First-principles data

[r²SCAN] NiAs-type niobium monosulfide [P6₃/mmc, hexagonal], biaxial ε_∥ = +1%, (0001) plane: lattice constant a = 3.328 Å, lattice constant c = 6.575 Å, density = 6.582 g/cm³, mean distance to the nearest neighbour = 2.528 Å, shortest distance from Nb to its first shell of neighbours = 2.528 Å, longest distance from Nb to its first shell of neighbours = 2.528 Å; vs expt.: unstrained NbS (NiAs type, P63/mmc): a = 3.32, c = 6.46 Å
[HSE06@PBE] Na3AgO [Pm-3m], -2.4% biaxial strain in the (001) plane: computed band gap = 0.42 eV
[GGA-PBEsol] trigonal TaMoN₂ [P3̄m1, trigonal]: density of states within about 0.2 eV of the Fermi level = 0.404 states/eV per atom, mean Fermi velocity = 6.092 10⁵ m/s
[MS2] rhombohedral Sr₂LaFeO₆ [R3̄, rhombohedral] (remark: doubtful: it includes the strain energy of another functional's geometry): formation energy = -2.56 eV/atom
[HSE06@PBE] PbZnS2 [P-6m2]: computed band gap = 1.04 eV
[GGA-PBE] orthorhombic SrHgPI [Pmm2, orthorhombic], with the lattice vectors of SrHgPBr: lowest optical phonon at the zone centre (negative if imaginary) = 28.85 cm⁻¹
[MS2] anti-La2O3-type Mg₃Sb₂, biaxial ε_∥ = -0.5%, (112̄0) plane: computed band gap = 0.19 eV; vs expt.: unstrained Mg3Sb2 (hexagonal, P-3m1): band gap 0.82 eV
[GGA-PBE] orthorhombic V₃RhB₃ [Cmcm, orthorhombic]: lattice constant a = 3.121 Å, lattice constant b = 8.297 Å, lattice constant c = 10.85 Å
[GGA-PBEsol] tetragonal HZO [P4̄m2, tetragonal] (remark: doubtful): hole mass (harmonic mean over directions) = 1.652 m_e
[GGA-PBEsol] Sc3TaO7 [C2221], +1.6% biaxial strain in the (010) plane: hole mass (harmonic mean over directions) = 1.525 m_e, energy relative to the unstrained cell = 5.519 meV/atom, mean in-plane stress, positive in tension = 5.015 GPa
[r²SCAN] rhombohedral NbRu [R3̄m, rhombohedral]: formation energy = 0.05 eV/atom
[HSE06@PBE] rock-salt CsCl [Fm-3m], -1% biaxial strain in the (001) plane: computed smallest direct gap = 6.394 eV; vs expt.: unstrained CsCl (Pm-3m): band gap 8.1 eV
[LDA] monoclinic MnFe₂ [C2/m, monoclinic] (remark: doubtful: it includes the strain energy of another functional's geometry): formation energy = 0.01 eV/atom
[r²SCAN] monoclinic NaAu₃S₂ [C2/m, monoclinic], external pressure of 6 GPa: volume = 19.8 Å³/atom
[GGA-PBE] SnO, sheet: computed band gap = 3.03 eV
[r²SCAN] orthorhombic HfPd [Cmcm, orthorhombic]: density = 12.88 g/cm³, mean distance to the nearest neighbour = 2.762 Å, lattice constant a = 3.289 Å, lattice constant b = 10.29 Å, lattice constant c = 4.344 Å, mean distance from the Pd site to its 11 nearest neighbours = 2.903 Å; vs expt.: a = 3.33, b = 10.34, c = 4.29 Å (polycrystal, Rietveld refinement, on the paper's own axes)
[GGA-PBE] orthorhombic Au₃In₅Sn₃Sb [Amm2, orthorhombic]: density of states within about 0.4 eV of the Fermi level = 0.425 states/eV per atom
[SevenNet-l3i5 (machine-learned potential)] cubic GaSc₃N₄ [P4̄3m, cubic] (remark: without LO-TO splitting): highest zone-center phonon frequency = 600 cm-1
[r²SCAN] 6H-silicon carbide (remark: doubtful: it includes the strain energy of another functional's geometry): formation energy = -0.36 eV/atom; vs expt.: formation enthalpy -65.2 kJ/mol (6H, 298 K)
[GGA-PBE] tetragonal Cd₂TeS [P4̄m2, tetragonal]: volume = 30.9 Å³/atom
[GGA-PBE] monoclinic Pb₂HfGeSi₂N₈ [Cm, monoclinic]: computed smallest direct gap = 0.149 eV
[r²SCAN] monoclinic Pb₂Ge₃Si₇ [Cm, monoclinic]: density of states within about 0.4 eV of the Fermi level = 0.226 states/eV per atom
[rigid-ion Morse (force field)] MgZnO2 [R-3m], +2% uniaxial strain along [1-100], other dimensions held: lowest optical phonon at the zone centre (negative if imaginary) = 176.2 cm⁻¹
[GGA-PBEsol] trigonal Cd₂SeTe [P3̄m1, trigonal]: formation energy = -0.35 eV/atom